Simulation summary

The (11-20) surface of alpha-LiGaO2 (7.2-Å-thick slab) was studied in LDA, where its nearest-neighbor distance averaged over all atoms equals 1.903 Å, its film thickness (nucleus to nucleus) equals 5.720 Å and its minimum interatomic distance equals 1.813 Å.

Within PBE0@PBE, the (010) surface of monoclinic HfO2 (space group P21/c) (10.3 Å film) is found to have an electron affinity (EA) of 1.23 eV. When HfO2 (phase not stated) is measured, the electron affinity is 2.7 eV.

Within PET-OMat-S (machine-learned potential), neutral Y on the Hf site (next to 2 Co) in Y-Hf-Co-Hg compound Y3Hf3CoHg2 (space group Amm2) (vs. pure elements, 27 atoms/cell) is found to have a formation energy E_f of 0.08 eV.

Within PBE, a (110) film of potassium chloride KCl (approx. thickness 11 Å, Na instead of the outermost K) is found to have an electron affinity (EA) of 2.42 eV.

The (110) surface of cesium chloride CsCl (space group Pm-3m) (8.4-Å-thick slab) was studied in LDA, where its computed energy gap equals 4.42 eV. Experiment gives bulk CsCl (CsCl type, Pm-3m) a band gap of 8.3 eV (mostly low-temperature values).

Within PET-MAD-S 1.6 (machine-learned potential), the titanium tantalum niobium carbide TiTa2NbC4 (space group Cmmm) is found to have a formation energy of -0.83 eV per atom.

Within MACE-MPA-0 (machine-learned potential), the hafnium scandium iron antimonide HfSc5FeSb2 (space group Amm2) is found to have a G_H of 41.44 GPa, a Young's modulus (Voigt–Reuss–Hill average) of 105.4 GPa, a highest Gamma-point phonon wavenumber of the calculated cell of 217.2 1/cm, an alloy formation enthalpy from the P-62m parent compounds Sc6FeSb2 and Hf6FeSb2 of 27.81 meV/atom, a Poisson's ratio (Voigt–Reuss–Hill average) of 0.272 and a longitudinal wave velocity of the polycrystalline aggregate of 4.703 km s⁻¹.

Within PBE, the (001) surface of manganese sulfide MnS2 (space group Pa-3) (5.4-Å-thick slab) is found to have a maximum local spin moment of 2.844 μ_B.

PbSbO2Br (space group I4mm) was studied in HSE06@PBE, where its computed energy gap equals 2.31 eV. In experiments on PbSbO2Br (alloy, I4/mmm), the band gap is 2.67 eV (UV/Vis diffuse reflectance).

The (100) surface of barium silicide BaSi (space group Cmcm) (7.4-Å-thick slab) was studied in PBEsol, where its work function equals 3.09 eV.

Within PBEsol, the Pd-Cu compound PdCu7 (space group Pmmm) is found to have a DOS within ~0.4 eV of E_F of 0.292 states/eV per atom.

Within PBE, the hafnium zirconium tin selenide HfZrSn2Se8 (space group C2) (remark: doubtful) is found to have a hole conductivity effective mass (directional harmonic mean) of 0.646 mₑ.

Within PBE, the (100) surface of TaNbP2 (space group Imm2) (5.0 Å film) is found to have a work function of 4.39 eV.

The (10-10) surface of wurtzite InN (space group P63mc) (9.3 Å film) was studied in PBE, where its ionization potential (IP) equals 5.14 eV.

Within PBEsol, a neutral missing Si atom (next to 2 Co, 2 Ni and 6 Si) in cobalt nickel silicide CoNi3Si8 (space group Cmmm) (24-atom host supercell) is found to have a DOS within ~0.4 eV of E_F of 0.265 states/eV per atom.

A sheet of Ge4TeS3Se4 was studied in SevenNet-l3i5 (machine-learned potential), where its alloy formation energy referenced to the corresponding GeSSe and GeTeSe sheets equals -6.293 meV/atom.